{"formula": "LiAgGaAlS4", "sg": "I-4", "xc": "HSE06", "volume [Å³ per atom]": 20.7}
{"formula": "Hf2Ta4Al7 intermetallic", "sg": "R-3m", "case": "(0001) surface plane, slab: large", "xc": "r2SCAN", "adsorption energy of H by r2SCAN [eV]": -0.49}
{"formula": "CaPtSn2 intermetallic", "sg": "Immm", "case": "(1 0 1) surface plane", "xc": "r2SCAN", "surface energy [J/m²]": 0.78}
{"formula": "calcium lead oxide Ca4PbO5", "sg": "I4/m", "xc": "HSE06", "computed least direct gap [eV]": 3.50, "computed band gap with spin-orbit coupling [eV]": 2.73, "density [g/cm³]": 5.07, "energy above competing phases [meV/atom]": 73}
{"formula": "Al4SnO8", "sg": "C2/m", "xc": "HSE06", "computed band gap [eV]": 5.00}
{"formula": "monoclinic ZrO2", "sg": "P21/c", "experimental value": "volume = 11.70 Å³/atom (diffraction)", "xc": "r2SCAN", "volume [Å³ per atom]": 11.8}
{"formula": "Zr2SiPSe2", "sg": "P-4m2", "xc": "r2SCAN", "magnetic moment [μB per atom]": 0.00}
{"formula": "copper manganese aluminum oxide CuMn2AlO6", "sg": "C2/c", "xc": "r²SCAN+U", "largest atomic moment [μB]": 3.28, "magnetisation [T]": 0.00, "lead of parallel spins over the best other order [meV per magnetic atom]": -1}
{"formula": "Dy2Ge2O7", "sg": "P41212", "xc": "a learned potential, on slabs that it relaxed and DFT didn't", "mean surface energy of the equilibrium shape, from slabs that a learned potential relaxed and DFT didn't [J/m²]": 1.37, "share of the equilibrium shape on its main form of face, from slabs that a learned potential relaxed and DFT didn't [%]": 60, "flatness of the equilibrium shape, from slabs that a learned potential relaxed and DFT didn't": 1.15, "elongation of the equilibrium shape, from slabs that a learned potential relaxed and DFT didn't": 1, "sphericity of the equilibrium shape, from slabs that a learned potential relaxed and DFT didn't": 0.92}
{"formula": "NaAgGeF6", "sg": "P321", "xc": "HSE06", "volume [Å³ per atom]": 15.1}
{"formula": "(0 0 1)-oriented YB2C2 surface", "sg": "Pbam", "xc": "r2SCAN", "surface energy [J/m²]": 1.84}
{"formula": "tantalum beryllium boride Ta3BeB5", "sg": "Amm2", "xc": "r2SCAN", "magnetic moment [μB per atom]": 0.00}
{"formula": "tantalum tungsten silicide Ta7WSi16", "sg": "I4/mmm", "case": "(1 0 3) surface plane", "xc": "r2SCAN", "surface energy [J/m²]": 2.13}
{"formula": "lutetium molybdenum oxide Lu2Mo3O12", "sg": "C2/c", "xc": "HSE06", "computed least direct gap [eV]": 4.59}
{"formula": "ScNi3Al2", "sg": "P-3m1", "xc": "r2SCAN", "bulk modulus [GPa]": 150}
{"formula": "La2CoSnO6", "sg": "P21/c", "xc": "r²SCAN+U", "formation energy [eV per atom]": -2.79}
{"formula": "calcium hafnium titanium oxide Ca2HfTiO6", "sg": "P21/c", "case": "neutral v_O center, O-rich growth conditions", "xc": "r2SCAN", "formation energy [eV]": 6.80}
{"formula": "sodium aluminum selenide NaAlSe2", "sg": "I4/mcm", "xc": "r²SCAN+rVV10", "magnetic moment [μB per atom]": 0.00}
{"formula": "Ba2ScWO5N", "sg": "I4mm", "xc": "r2SCAN", "bulk modulus [GPa]": 132}
{"formula": "LiAg3Ge2O6", "sg": "P63/mcm", "xc": "r2SCAN", "volume [Å³ per atom]": 11.5}
{"formula": "sodium copper oxide NaCu6O8", "sg": "Pmn21", "xc": "r2SCAN", "largest atomic moment [μB]": 0.47, "magnetisation [T]": 0.07, "size of the spin polarisation at Fermi level [%]": 98}
{"formula": "Cu3ZnAl2 intermetallic", "sg": "P-3m1", "case": "(11-20) surface plane, slab: large", "xc": "the study of adsorption in BEEF-vdW (on RPBE's structures)", "spread of the adsorption energy of H over BEEF-vdW's ensemble [eV]": 0.07, "spread of the adsorption energy of CO over BEEF-vdW's ensemble [eV]": 0.09, "spread of the adsorption energy of H less that of CO over BEEF-vdW's ensemble [eV]": 0.05}
{"formula": "AgCO3", "sg": "Cmcm", "case": "(110) surface", "xc": "r2SCAN", "surface energy [J/m²]": 0.08}
{"formula": "thallium dysprosium indium selenide TlDy4In3Se8", "sg": "P-6m2", "xc": "HSE06", "remark": "4f levels left out", "computed band gap with spin-orbit coupling [eV]": 1.03}
{"formula": "titanium osmium carbide Ti3Os2C2", "sg": "R-3m", "case": "(0001) surface plane", "xc": "r2SCAN", "work function [eV]": 4.84}
{"formula": "gold indium oxide AuIn3O6", "sg": "P-1", "case": "(1 1 0) surface plane", "xc": "r2SCAN", "remark": "with the H2O split", "adsorption energy of H2O on a metal or metalloid ion [eV]": -1.00, "adsorption energy of CO on a metal or metalloid ion less that of H2O [eV]": 0.77}
{"formula": "Rb2Nb40Sb11Se4I2", "sg": "Imm2", "xc": "r²SCAN+rVV10", "magnetic moment [μB per atom]": 0.00}
{"formula": "hP16-WB3", "case": "compare: structure", "xc": "BEEF-vdW against the same structure relaxed again", "energy in BEEF-vdW above the lower structure in its try's report [meV per atom]": 9}
{"formula": "K2ZnO2", "sg": "Ibam", "xc": "r2SCAN", "magnetic moment [μB per atom]": 0.00}
{"formula": "CsV6Sb6", "sg": "C2/m", "xc": "r²SCAN+rVV10", "formation energy [eV per atom]": -0.33}
{"formula": "Al3VO6", "sg": "C2", "xc": "HSE06", "bulk modulus in HSE06 [GPa]": 250, "shear modulus in HSE06 [GPa]": 144, "Young's modulus in HSE06 [GPa]": 361}
{"formula": "cesium vanadium nitride CsVN2", "sg": "Fd-3m", "xc": "r²SCAN+rVV10", "formation energy [eV per atom]": -1.03}